Calculated properties

DFT (PBE) run on LiV2O4 (P21/m) finished: density of states within about 0.4 eV of the Fermi energy = 0.510 states/eV per atom, degree of spin polarisation around E_F = 91.25 %, maximum atom-resolved spin moment = 1.397 Bohr magnetons
DFT (PBEsol) run on Sc₂PtCdZn₂ (Amm2) finished: density of states within about 0.4 eV of the Fermi energy = 0.746 states/eV per atom
DFT (PBE) run on GeTaCSn (P3m1) finished: density of states within about 0.4 eV of the Fermi energy = 0.477 states/eV per atom
DFT (PBEsol) run on Si₃C (P3m1) finished: density of states within about 0.4 eV of the Fermi energy = 0.229 states/eV per atom
rSCAN run on Lu₂CoRu₅B₄ (Cmmm) finished: density of states within about 0.4 eV of the Fermi energy = 0.606 states/eV per atom
revPBE run on Hf₅Nb₃N₈ (P2/m) finished: density of states within about 0.4 eV of the Fermi energy = 0.315 states/eV per atom
DFT-LDA run on CrN (chromium mononitride) (I4/mmm), biaxially strained by -4.5% in the (001) plane finished: density of states within about 0.4 eV of the Fermi energy = 0.769 states/eV per atom, maximum atom-resolved spin moment = 2.011 Bohr magnetons [lab value: unstrained CrN (orthorhombic antiferromagnetic, Pnma): ordered moment = 2.36 μB (for Cr, neutron diffraction)]
DFT (PBE) run on Pt3Sb2Se2 (I213) finished: density of states within about 0.4 eV of the Fermi energy = 0.303 states/eV per atom